MgAl₂O₄ spinel, point defect Ni_Mg, substituted fraction x = 1/8 by PBEsol+DMFT => largest paramagnetic-state d-shell local moment at long times 1.903 Bohr magnetons, max. d-shell μ_inst 1.930 Bohr magnetons
TiNbRu₂ (space group P4/mmm), (110) surface plane, 10.8 Å thick layer by DFT-PBEsol => work function φ 4.51 eV
ScIrCoSn (space group F-43m), (110) surface, 8.9 Å film by hybrid DFT (HSE06) => total magnetic moment per atom 0.28 μ_B/atom
K2AuAgO4 (space group Amm2), (010) surface, 10.7 Å film by HSEsol (remark: doubtful: it includes the strain energy of another functional's geometry) => surface energy 0.21 J/m²
wurtzite LiI by DFT-PBEsol => ε_∞ (isotropic average) 3.289, zero-frequency electronic refractive index (directional average) 1.814, optical anisotropy Δn (n_e − n_o) 0.013 [observed: LiI (Fm-3m): refractive index 1.955 (at 589.3 nm); LiI (phase not stated): electronic permittivity 3.8 (square of refractive index)]
LiCaCl₃ (space group R3c), neutral point defect v_Ca, 40-atom supercell, elemental reference states by hybrid DFT (HSE06) (remark: doubtful: it includes the strain energy of another functional's geometry) => ΔE_f 11.17 eV
MnCo₂Sn (space group Fm3̄m) by optB88-vdW => D(E) averaged from about 0.4 eV below to about 0.4 eV above E_F 0.417 states/eV per atom, spin polarization ratio near the Fermi energy 51.58 %, maximum local spin moment 3.101 Bohr magnetons [observed: ordered moment 4 μB (L2_1, for Mn)]
SnGeTe2 (space group Fdd2), (100) surface, 10.8 Å film by HISS+SOC => computed minimum direct band gap 0.502 eV
RbK₃Sn₂I₁₂ (space group P1) by DFT-PBEsol => enthalpy of formation -1.06 eV/atom
Co2Pd3Mn4 (space group C2/m) by TM => total magnetic moment per atom 1.92 μ_B/atom
WMo₂S₄Te₂ (space group Cm), 2D form, layer count 2 by HISS+SOC => computed bandgap 1.73 eV
Sr₂CaGa₂Ge₂ (space group Immm), (010) surface plane, 4.6 Å thick layer by optB88-vdW (remark: doubtful: it includes the strain energy of another functional's geometry) => surface energy 0.90 J/m²